{"compound": "Pd3Se4", "space_group": "C2/m", "method": "PET-OMat-S (machine-learned potential)", "VRH shear modulus G [GPa]": 22.75, "polycrystalline Young's modulus (Hill) [GPa]": 61.39, "Poisson's ratio (Voigt–Reuss–Hill average)": 0.349, "polycrystalline longitudinal elastic wave velocity vl [km s⁻¹]": 3.612, "vt (polycrystal) [km s⁻¹]": 1.739, "θD^el [K]": 214.3}
{"compound": "thortveitite (scandium pyrosilicate)", "system": "point defect Nb_Si, sublattice concentration 1/8", "method": "DFT-PBEsol", "cell spin magnetic moment [μB]": 1, "highest spin magnetic moment among all atomic sites [μB]": 0.329}
{"compound": "tetragonal YNbO4", "space_group": "I41/a", "experiment": "YNbO4 (C2/c): volume 12.36 Å³/atom (diffraction)", "method": "DFT-r2SCAN", "cell volume per atom [Å³/atom]": 12.4}
{"compound": "Zr3CAs", "space_group": "Cmcm, orthorhombic", "system": "point defect Al_As, sublattice concentration 1/6", "method": "DFT-PBEsol", "DOS within ~0.4 eV of EF [states/eV per atom]": 0.526}
{"compound": "Mg3Zn5O8", "space_group": "R3m, rhombohedral", "system": "point defect Y_Mg (site 3 of 3), sublattice concentration 1/9", "method": "BEEF-vdW", "remark": "doubtful: it includes the strain energy of another functional's geometry", "substitution energy E_sub [eV]": -0.26}
{"compound": "Au4Al3", "space_group": "I4/mmm, tetragonal", "system": "(110) slab, 7.3-Å-thick slab", "method": "DFT-PBEsol", "calculated energy gap [eV]": 0.00}
{"compound": "K2LiScCl6", "space_group": "I4/m, tetragonal", "system": "point defect Tl_K, sublattice concentration 1/10", "method": "DFT (LDA)", "remark": "doubtful: it includes the strain energy of another functional's geometry", "substitution energy E_sub [eV]": 2.27}
{"compound": "IrPt2Sn4", "space_group": "R-3m, rhombohedral", "system": "(11-20) slab, 10.6-Å-thick slab", "method": "HSEsol", "DOS within ~0.2 eV of EF [states/eV per atom]": 0.371}
{"compound": "Ir2CuZn", "space_group": "P4mm, tetragonal", "method": "TM", "DOS within ~0.4 eV of EF [states/eV per atom]": 0.724}
{"compound": "YScIr", "space_group": "Pnma, orthorhombic", "system": "(001) slab, 8.6-Å-thick slab", "method": "r2SCAN+rVV10", "remark": "doubtful: it includes the strain energy of another functional's geometry", "surface energy [J/m2]": 1.35}
{"compound": "La3Pt2Ge4", "space_group": "C2/m", "method": "optB88-vdW", "heat of formation [eV per atom]": -0.96}
{"compound": "Tl4InBr5", "space_group": "I4/m, tetragonal", "system": "(100) slab, 20.7-Å-thick slab", "method": "r2SCAN+rVV10", "calculated direct band gap [eV]": 2.378}
{"compound": "Cd4ZnSeTe4", "space_group": "R3m", "system": "(11-20) surface, 6.7 Å film", "method": "DFT (LDA)", "valence band maximum below the vacuum level [eV]": 5.56}
{"compound": "Li2BaCaP2", "space_group": "P-3m1", "system": "(11-20) surface, 4.4 Å film", "method": "r2SCAN+SOC", "valence band maximum below the vacuum level [eV]": 3.10}
{"compound": "Hf3TiBi4", "space_group": "Pmmn, orthorhombic", "method": "SCAN+rVV10", "DOS within ~0.4 eV of EF [states/eV per atom]": 0.755}
{"compound": "ZrTiPt2Si2", "space_group": "Pmc21, orthorhombic", "system": "point defect Ni_Pt (next to 2 Pt, 4 Si, 4 Ti and 2 Zr), sublattice concentration 1/8", "method": "DFT-PBEsol", "remark": "doubtful: the average over energy may be far from the value at the Fermi level itself, and can even change the other way", "DOS within ~0.4 eV of EF [states/eV per atom]": 0.392}